Calculated properties

## chalcopyrite CdGeAs2 in No. 122, (110)-oriented surface, 8.4 Å slab
PW91 results
remark: doubtful: it includes the strain energy of another functional's geometry
γ_surf: 0.49 J m⁻²

## Ga3Al2AsSb4 in No. 44, (100)-oriented surface, 8.6 Å slab
PBEsol results
mean distance to the closest neighbouring atom: 2.589 Å
z_max − z_min of the slab's atomic positions: 7.457 Å
minimum interatomic distance: 2.435 Å

## AgCuIn4 in No. 97, (100)-oriented surface, 13.5 Å slab
r²SCAN results
workfunction: 4.12 eV

## MgTiO3, N substituting for O in a sheet, 1 in 18
WC results
remark: doubtful
CBM depth below vacuum: 3.79 eV

## wurtzite InSb in No. 186, (10-10)-oriented surface, 8.1 Å slab
WC results
CBM depth below vacuum: 3.91 eV
measured: InSb (F-43m): electron affinity 4.59 eV

## Fe5CoNi2 in No. 35
MACE-MPA-0 (machine-learned potential) results
remark: without LO-TO splitting
highest-frequency Γ mode without LO–TO splitting: 268 cm-1

## tetragonal GeO2, (100)-oriented surface, 9.0 Å slab
HSE06 results
ionization energy: 9.80 eV

## LiRh2As in No. 225, (110)-oriented surface, 6.2 Å slab
r²SCAN+rVV10 results
calculated band gap: 0.00 eV

## CuPt-ordered Ga0.5Al0.5As
LDA results
ΔH_f: -0.39 eV atom⁻¹

## ordered MoGe0.5Si1.5 in No. 38
PBEsol results
atomic volume: 13.7 Å3/atom

## Mg2GaAl3O8 in R-3m, Co substituting for Al, 1 in 6
PBEsol results
substitutional energy: 5.14 eV

## Lu2InAl2As in No. 38
PBE+D3 results
remark: doubtful: it includes the strain energy of another functional's geometry
ΔH_f: -0.54 eV atom⁻¹

## AgSbTe2 in R-3m
r²SCAN results
a-axis length: 4.335 Å
c lattice constant: 20.88 Å
measured: a = 4.295, c = 21.073 Å (neutron powder diffraction)

## ordered TaAs0.5P0.5 in No. 187, (11-20)-oriented surface, 10.0 Å slab
AM05 results
mean density of states in a window of roughly ±0.2 eV centred on E_F: 0.537 states/eV per atom

## BaSrCa2F8 in No. 10
PBE results
calculated band gap: 6.52 eV

## ordered PbS0.75Se0.25 in No. 139, As_Se center, 1-in-4 replacement
HSE06 results
net spin magnetisation per cell: 1 Bohr magnetons
maximum site-projected spin moment: 0.214 Bohr magnetons

## K2TiF6 in No. 164
r²SCAN results
ΔH_f: -3.53 eV atom⁻¹

## HfTi2Si3C6 in P31m, B substituting for C (next to 3 Si and 1 Ti), 5.56% B
r²SCAN results
a-axis length: 5.720 Å
c lattice constant: 5.170 Å
mean distance between the dopant and its 4 nearest neighbours: 2.073 Å
change in cell volume per atom: 0.845 %

## Lu4SO5 in No. 5
r²SCAN results
average high-frequency dielectric constant: 4.366
mean long-wavelength refractive index: 2.090

## Sn3MgO4, nanosheet
r²SCAN results
electron effective mass: 0.65 mₑ

## Ti2WSi6 in C222
r²SCAN+rVV10 results
mean density of states in a window of roughly ±0.4 eV centred on E_F: 0.282 states/eV per atom

## ordered Cd0.5Zn0.5Te in No. 156
PBE results
ΔH_f: -0.43 eV atom⁻¹

## ordered Hf0.5Ti0.5Si2 in No. 22, Ta_Hf center, 1-in-6 replacement
PBE results
remark: doubtful: it includes the strain energy of another functional's geometry
substitutional energy: 0.08 eV

## Pb2ZnO3 in No. 99, Tl_Pb center (site 1 of 4), dopant: Tl, 25%
rSCAN results
remark: doubtful
calculated largest E_g near the Fermi energy: 1.811 eV